DFT results

YZr3Ir2 (space group Fd-3m), (331) surface | r2SCAN meta-GGA | E_surf: 1.56 J m⁻²
orthorhombic Cu2HgSiS4 (space group Pmn2_1) | HSE06 hybrid DFT | V/N: 19.5 Å³/atom
CdZn2Se3 (space group Cc) | a fit to the RPA's screening (on r²SCAN's bands) | inverse screening length μ: 1.20 Å⁻¹
orthorhombic cesium nitrate (space group Pmmn) | AMSET without the carriers' screening of phonons (r²SCAN's bands fitted to HSE06's, with spin-orbit coupling) | μp at 600 K from AMSET: 0.0 cm²/Vs | AMSET power factor S²σ at optimal hole doping at 600 K: 0.4 μW/(cm K²) | thermoelectric power from AMSET for 10¹⁹ holes/cm³ at 600 K: 634 μV K⁻¹ | ZT_max (p-type, T = 600 K, κph assumed): 0.02 | AMSET hole mobility along the second-best axis at 600 K: 0.0 cm²/Vs | polar optical phonon scattering rate of holes in the pure crystal at 600 K: 3300.2 per ps
orthorhombic potassium strontium vanadate (space group Pnma) | r2SCAN meta-GGA | V/N: 15.4 Å³/atom [expt.: volume 15.30 Å³/atom (diffraction)]
hexagonal Hf5GaSn3 (space group P6_3/mcm) | r²SCAN+rVV10 | degree of current spin polarization (negative when minority-spin dominated): 0.00 % | rms Fermi velocity: 3.62 10⁵ m/s | minimum plasma energy ħω_p over all directions: 2.36 eV | ρλ product: 22.3 10⁻¹⁶ Ω m² | ρ0λ along the optimal transport axis: 15.2 10⁻¹⁶ Ω m² | resistivity times electron mean free path along the axis where the product is largest: 29.0 10⁻¹⁶ Ω m²
rhombohedral Ir3Se8 (space group R-3) | phonons alone in r²SCAN, at 300 K | electron λ_mfp (300 K, r2SCAN): 3.8 nm
rhombohedral InHf4N3 (space group R3m) | r2SCAN meta-GGA | resistivity ρ at 300 K: 42.9 μΩ cm
Cs4IrO4 (space group C2/m) | HSE06 hybrid DFT | calculated smallest valence-to-conduction band separation at the same k-point: 2.27 eV
trigonal In2Te(01-12) (space group P-3m1) | r²SCAN+rVV10 | E_surf: 0.44 J m⁻²
sulvanite-type Cu3NbTe4 | an optimally tuned hybrid (PBE-based) | optimally tuned short-range exact-exchange fraction: 23.5 % | ⟨r²⟩ − ⟨r⟩² of the Wannier function used for tuning: 3.32 Å²
stannite CuZn2InSe4(001) | r²SCAN+rVV10 | E_surf: 0.68 J m⁻²
hexagonal ThAl2 (space group P6/mmm) | r²SCAN, from the optical spectrum | Drude plasma energy ħω_p: 2.27 eV
rhombohedral Sn5Te6 (space group R-3m) | HSE06+D3 | magnetization M: 0.00 μB/atom
orthorhombic Sc2Mo (space group Cmcm) | r2SCAN meta-GGA | K0: 72 GPa
tetragonal Ba2Hg (space group I4/mmm) | Eliashberg theory (on r²SCAN's linear response, with PBEsol's spin-orbit correction) | electronic heat capacity coefficient calculated with r2SCAN, after any correction for spin-orbit interaction: 8.85 mJ/(mol K²) | anisotropic Migdal–Eliashberg critical temperature Tc (r²SCAN, SOC-corrected where applicable): 0.0 K | electron-phonon mass enhancement parameter λ at the r2SCAN level, after any spin-orbit coupling correction: 0.36 | r2SCAN superconducting transition temperature from isotropic Eliashberg theory including any spin-orbit correction: 0.0 K | electron–phonon coupling constant times mean square phonon energy: 16.1 meV² | Allen-Dynes logarithmic average frequency ωln (r2SCAN, any SOC correction included): 5.8 meV